According to r2SCAN, Y$_2$RhIn$_3$ [No. 25] has a nearest neighbours (Rh–In) of 2.69 Å, a nearest neighbours (In–In) of 2.81 Å, a nearest neighbours (Y–Rh) of 2.94 Å and a nearest neighbours (Y–In) of 3.08 Å.

At the r2SCAN level, HfMn$_4$In [No. 216] shows a states at the Fermi level of 0.76 per eV per atom.

At the r2SCAN level, CrNiAs [No. 189] shows a net moment of 1.1 μB/atom. Experimentally, CrNiAs (P-62m) has a net moment of 0.37 μB/atom (at 4.2 K, from magnetisation, by an Arrott plot, on a polycrystal).

According to r2SCAN, TiPN$_3$ [No. 2] has a bulk modulus of 233 GPa.

At the r2SCAN level, PaCoP [No. 164] shows a colour CIELAB (L*) of 78, a colour CIELAB (a*) of -1, a colour CIELAB (b*) of 2 and a colour CIELAB (C*) of 2.

According to r2SCAN+rVV10, La$_3$AlCrSe$_7$ [No. 1] has a volume of 26 Å³/atom.

At the r2SCAN level, Sc$_2$AuAl [No. 38] shows a net spin moment (with spin-orbit coupling) of 0.27 μB per formula unit.

At the r2SCAN level, Pd5Pt6In [Immm] shows a reflectance (450 nm) of 65 %, a reflectance (550 nm) of 70 %, a reflectance (633 nm) of 74 % and a reflectance (650 nm) of 74 %.

At the r2SCAN level, ScMnNi [Imma] shows a mean Bader charge (Sc) of 1.42 e, a mean Bader charge (Mn) of -0.30 e and a mean Bader charge (Ni) of -1.12 e.

At the r2SCAN+rVV10 level, CaY$_6$Se$_8$ [No. 225] shows an electrons per atom (filled shells, Y 4d) of 2.1, an electrons per atom (filled shells, Se 4p) of 4.7 and a band centre from the Fermi level (filled shells, Se 4p) of -4.63 eV.

According to r2SCAN, FeNi$_2$Pd$_6$ [No. 69] has a bulk modulus of 184 GPa.

At the r2SCAN+U+rVV10 level, K$_3$Na$_3$VBr$_8$ [No. 166] shows an energy of formation of -1.7 eV/atom.